Computed values

At the HSEsol level, Sc₄S [R3̄m] shows a N(E) within ~0.2 eV of EF of 0.926 states/eV per atom. According to LDA, Mo₆PtIr [Pm3̄] has a N(E) within ~0.2 eV of EF of 1.204 states/eV per atom. According to GGA-PBEsol, V3Cu2 [I4/mmm] has a lowest q = 0 optical phonon frequency ν_opt (minus sign if imaginary) of 151.2 cm-1. At the HSE level, Mn [R3̄m] shows a V/N of 10 Å^3/atom. In the lab, Mn (I-43m) shows a volume of 12.21 Å³/atom (298 K, diffraction).